Computed values

orthorhombic CuPtFe (Imm2) | EAM (force field) (remark: without LO-TO splitting) | highest Γ-point phonon frequency: 249 cm-1
triclinic H2VSeO5 (P-1) | LDA | computed largest spacing between adjacent energy levels near the Fermi level: 1.971 eV | computed E_LUMO − E_HOMO: 0.358 eV
cubic NiPd7 (Fm-3m), Ag dopant on a Ni site, sublattice concentration 1/4 | PBEsol | spin polarization ratio near the Fermi energy: -24.37 %
tetragonal Rh3Ti5 (P4/mmm), Ta dopant on a Ti site (site 1 of 3), sublattice concentration 1/20 | r2SCAN-L | mean density of states in a window of roughly ±0.4 eV centred on E_F: 0.865 states/eV per atom
monoclinic MoLa2O6 (P21/c), neutral native La interstitial, 36-atom host supercell | HSEsol | computed largest spacing between adjacent energy levels near the Fermi level: 2.054 eV | computed E_LUMO − E_HOMO: 1.689 eV | total spin magnetic moment of the cell: 1 μB | max. atomic spin moment m_s: 0.542 μB [measured: undoped MoLa2O6 (I-42m): band gap = 3.65 eV (powder, absorption edge from reflection spectrum)]
HfRuSb (F-43m), neutral Hf vacancy, 24-atom cell | PBEsol | mean density of states in a window of roughly ±0.4 eV centred on E_F: 0.831 states/eV per atom
tetragonal Mn5Nb4Zr (P4/mmm), (110) slab, film thickness 4.3 Å | PBEsol | surface energy: 2.50 J m⁻²
triclinic Bi2HgSn2 (P-1), (100) slab, film thickness 17.6 Å | LDA (remark: doubtful: it includes the strain energy of another functional's geometry) | surface energy: 0.58 J m⁻²
tetragonal NbTi2Sb (P4/mmm), (110) slab, film thickness 9.7 Å | PBEsol | computed band gap E_g: 0.00 eV
trigonal Ga6PAs2Sb3 (P3m1) | HISS | computed largest spacing between adjacent energy levels near the Fermi level: 0.296 eV | computed E_LUMO − E_HOMO: 0.296 eV
monoclinic VRb3CO8 (Cm), neutral missing O atom (site 5 of 6), 26-atom supercell, referenced to the pure elements | HSE06 | E_f: -0.11 eV
monoclinic Zn2Cd3MgTe5S (Cm) | LDA (remark: doubtful: it includes the strain energy of another functional's geometry) | ΔE_f: -0.36 eV atom⁻¹
zinc-blende ZnS, Pt dopant on a Zn site, sublattice concentration 1/16 | MS0 (remark: doubtful: it includes the strain energy of another functional's geometry) | substitution energy: 3.59 eV
HgZn5S4Te2 (R3), Cl substituting for S (site 1 of 2), 1 in 8 | LDA (remark: doubtful: it includes the strain energy of another functional's geometry) | substitution energy: 0.58 eV
orthorhombic Co5Ti6 (Cmmm), neutral interstitial H atom, 33-atom host supercell | PBEsol | mean density of states in a window of roughly ±0.4 eV centred on E_F: 1.119 states/eV per atom | spin polarization ratio near the Fermi energy: 6.71 %
monoclinic Al5Ni4Ru (C2/m), (100) slab, film thickness 5.9 Å | r2SCAN | mean nearest-neighbour distance: 2.396 angstrom | film thickness (nucleus to nucleus): 4.673 angstrom | shortest interatomic distance: 2.304 angstrom
Ca2Mg3Y (P4/mmm), In substituting for Mg (14-fold site), 1 in 12 | r2SCAN+SOC | substitution energy: -1.24 eV
tetragonal Fe3Ta2La (P4/mmm), (110) slab, film thickness 4.3 Å | r2SCAN | mean density of states in a window of roughly ±0.2 eV centred on E_F: 0.825 states/eV per atom | spin polarization ratio near the Fermi energy: -23.81 % | max. atomic spin moment m_s: 2.396 μB
rhombohedral HgCd2MgTe4 (R3m) | HISS | computed smallest valence-to-conduction band gap at the same k-point: 1.382 eV | harmonic average of the effective mass of holes over crystal directions: 0.227 m0
L12 zirconium trialuminide, neutral missing Zr atom, 32-atom host supercell | PBEsol | mean density of states in a window of roughly ±0.4 eV centred on E_F: 0.343 states/eV per atom
monoclinic Ta3YN6 (P21/m), P dopant on a N site (site 1 of 6), doped with 2.78% phosphorus | HSE06 | computed largest spacing between adjacent energy levels near the Fermi level: 1.206 eV | computed E_LUMO − E_HOMO: 1.206 eV
monoclinic NaO2Cl (C2/c), (001) slab, film thickness 11.4 Å | HSE06 | computed band gap E_g: 4.33 eV
trigonal InBaLiCl6 (P312) | PET-MAD-S 1.6 (machine-learned potential) | ΔE_f: -2.06 eV atom⁻¹
trigonal GaInPt4Y2 (P-3m1) | MS0 | mean density of states in a window of roughly ±0.4 eV centred on E_F: 0.481 states/eV per atom